In the lab, GaP (P63mc) shows a = 3.842, c = 6.335 Å (nanostructure, synchrotron X-ray diffraction). In the lab, GaP (zincblende, F-43m) shows a density of 4.129 g/cm³. According to DFT-PBE, wurtzite gallium phosphide has an a-axis lattice constant of 3.880 Å, a unit-cell edge length c of 6.393 Å, a mass per unit volume of 4.012 g/cm3 and an average nearest-neighbor distance of 2.381 Å.